{"compound": "monoclinic Sn2Sb2SeTe4", "space_group": "Cm, No. 8", "system": "(010) facet, 6.1 Å thick", "method": "GGA-PBEsol", "surface formation energy [J/m²]": 0.17}
{"compound": "rhombohedral SnSi13", "space_group": "R3, No. 146", "system": "cobalt-on-silicon substitution (site 4 of 5), 1/26 substitution", "method": "LAK", "calculated largest Eg near the Fermi energy [eV]": 0.396, "calculated energy gap between occupied and unoccupied states [eV]": 0.000}
{"compound": "chalcopyrite-type LiPN2", "system": "(110) facet, 8.1 Å thick", "method": "PBE+D3(BJ)", "conduction band minimum below the vacuum level [eV]": 3.20}
{"compound": "trigonal Sn2CuAu", "space_group": "P3m1, No. 156", "system": "lithium-on-gold substitution (site 2 of 3), x_Li = 11.1%", "method": "GGA-PBE", "density of states within about 0.4 eV of the Fermi energy [states/eV per atom]": 0.350}
{"compound": "hexagonal InS", "space_group": "P6_3/mmc, No. 194", "system": "lead-on-indium substitution, 1/16 substitution", "method": "PBE+D3(BJ)", "remark": "doubtful: the moment doesn't fit the electron count, so bands are partly filled on this k-mesh", "calculated energy gap between occupied and unoccupied states [eV]": 0.000}
{"compound": "trigonal Ga3InAs2Sb2", "space_group": "P3m1, No. 156", "system": "(11-20) facet, 10.7 Å thick", "method": "HSE", "conduction band minimum below the vacuum level [eV]": 3.83}
{"compound": "trigonal SnHfS4", "space_group": "P3m1, No. 156", "system": "phosphorus-on-sulfur substitution (site 3 of 4), x_P = 2.78%", "method": "LDA", "remark": "doubtful: the moment doesn't fit the electron count, so bands are partly filled on this k-mesh", "net magnetic moment of the simulation cell (spin only) [μB]": 0.750, "largest single-site spin moment (m_max) [μB]": 0.341}
{"compound": "zinc-blende CdSe", "system": "(110) facet, 10.8 Å thick", "method": "GGA-PBEsol", "conduction band minimum below the vacuum level [eV]": 4.44, "measured": "CdSe (P63mc): electron affinity = 4.95 eV (approximate value)"}
{"compound": "trigonal Zn3CdO4", "space_group": "P3m1, No. 156", "system": "neutral zinc monovacancy (site 3 of 3), 32-atom host supercell", "method": "GGA-PBE", "remark": "doubtful: the moment doesn't fit the electron count, so bands are partly filled on this k-mesh", "calculated largest Eg near the Fermi energy [eV]": 0.453, "calculated energy gap between occupied and unoccupied states [eV]": 0.000, "measured": "Zn3CdO4 (alloy, P63mc): band gap = 2.46 eV (film, near-band-edge luminescence)"}
{"compound": "monoclinic Nb2Ti5N7", "space_group": "C2/m, No. 12", "system": "neutral nitrogen monovacancy (site 1 of 4), 42-atom host supercell", "method": "r²SCAN", "density of states within about 0.4 eV of the Fermi energy [states/eV per atom]": 0.421}
{"compound": "monoclinic Mo5W2", "space_group": "C2/m, No. 12", "system": "(001) facet, 15.7 Å thick", "method": "GGA-PBE", "density of states within about 0.2 eV of the Fermi energy [states/eV per atom]": 0.721}
{"compound": "orthorhombic Ta2Ti3Si3", "space_group": "Ama2, No. 40", "system": "antimony-on-silicon substitution (site 3 of 3), 1/12 substitution", "method": "GGA-PBEsol", "energy of substitution [eV]": 1.52}
{"compound": "monoclinic NbFeSe4", "space_group": "Cm, No. 8", "system": "sheet, 5 monolayers", "method": "r2SCAN+rVV10", "remark": "doubtful: it includes the strain energy of another functional's geometry", "cleaving energy [J/m²]": 0.36}
{"compound": "orthorhombic Cu7Pd", "space_group": "Pmmm, No. 47", "system": "cadmium-on-copper substitution (site 4 of 4), x_Cd = 7.14%", "method": "LDA", "a-axis length [angstrom]": 2.629, "b-axis lattice constant [angstrom]": 5.192, "unit cell dimension c [angstrom]": 6.957, "average bond length at the dopant site (12 nearest neighbors) [angstrom]": 2.634, "relative change in mean atomic volume [%]": 3.937}
{"compound": "rhombohedral IrMo", "space_group": "R-3m, No. 166", "method": "r2SCAN+SOC", "density of states within about 0.4 eV of the Fermi energy [states/eV per atom]": 0.772}
{"compound": "triclinic Ge2SnSiO8", "space_group": "P-1, No. 2", "method": "GGA-PBE", "formation energy [eV per atom]": -1.78}
{"compound": "orthorhombic CuSbS2", "space_group": "Pnma, No. 62", "system": "(100) facet, 9.0 Å thick", "method": "GGA-PBEsol", "valence band maximum below the vacuum level [eV]": 5.14, "measured": "CuSbS2 (Pnma): ionisation energy = 4.98 eV (XPS)"}
{"compound": "orthorhombic Mo4W", "space_group": "Fmmm, No. 69", "system": "(010) facet, 4.4 Å thick", "method": "GGA-PBEsol", "work function [eV]": 4.55}
{"compound": "LuSe", "system": "(110) film, about 10 Å thick, with Sc for the outermost Lu", "method": "GGA-PBEsol", "average nearest-neighbor distance [angstrom]": 2.674, "geometric thickness (center to center of the outermost atoms) [angstrom]": 8.040, "minimum distance d_min from a substitution site to any atom in the rest of the slab [angstrom]": 2.562}
{"compound": "PbS", "system": "neutral Pb vacancy in a sheet, 36-atom cell", "method": "LDA", "calculated largest Eg near the Fermi energy [eV]": 1.485, "calculated energy gap between occupied and unoccupied states [eV]": 0.000}
{"compound": "orthorhombic Ca2SrF6", "space_group": "Immm, No. 71", "system": "(110) facet, 13.0 Å thick", "method": "HSE06@PBE", "calculated minimum direct band gap [eV]": 8.542}
{"compound": "monoclinic Ga6P5As", "space_group": "C2, No. 5", "system": "(100) facet, 11.8 Å thick", "method": "HSE06@PBE", "calculated electronic band gap [eV]": 1.74}
{"compound": "monoclinic As2Te3", "space_group": "C2/m, No. 12", "method": "PBE+D3(BJ)", "a-axis length [angstrom]": 14.06, "b-axis lattice constant [angstrom]": 4.035, "unit cell dimension c [angstrom]": 9.719, "measured": "a = 14.4 Å (300 K, on the paper's own axes)"}
{"compound": "rhombohedral Ni4GeSi3", "space_group": "R3, No. 146", "method": "AM05", "density of states within about 0.4 eV of the Fermi energy [states/eV per atom]": 0.385}
{"compound": "monoclinic Al5Co2Rh3", "space_group": "C2/m, No. 12", "method": "r²SCAN", "remark": "doubtful: it includes the strain energy of another functional's geometry", "formation energy [eV per atom]": -0.87}
{"compound": "orthorhombic Ru2PAs", "space_group": "Pmc2_1, No. 26", "method": "GGA-PBE", "compression modulus [GPa]": 166}
{"compound": "rhombohedral AlScO3", "space_group": "R-3, No. 148", "method": "MACE-MPA-0 (machine-learned potential)", "formation energy [eV per atom]": -3.37}
{"compound": "PtPdTe4", "space_group": "P21/c", "method": "GGA-PBE", "remark": "doubtful: it includes the strain energy of another functional's geometry", "formation energy [eV per atom]": -0.26}
{"compound": "γ-InSe", "space_group": "R3m", "method": "PBE0@PBE", "calculated electronic band gap [eV]": 1.45, "measured": "band gap = 1.32 eV (rhombohedral, indirect)"}
{"compound": "trigonal Cd3SSeTe", "space_group": "P3m1, No. 156", "method": "Stillinger-Weber (force field)", "cell volume per atom [Å^3/atom]": 28.6}
{"compound": "rhombohedral TiKS2", "space_group": "R-3m, No. 166", "system": "(11-20) facet, 3.7 Å thick", "method": "GGA-PBEsol", "net magnetization [μB/atom]": 0.25}
{"compound": "hexagonal Mo3CrC2N2", "space_group": "P-6m2, No. 187", "system": "(11-20) facet, 5.6 Å thick", "method": "r²SCAN", "remark": "doubtful", "calculated electronic band gap [eV]": 0.00}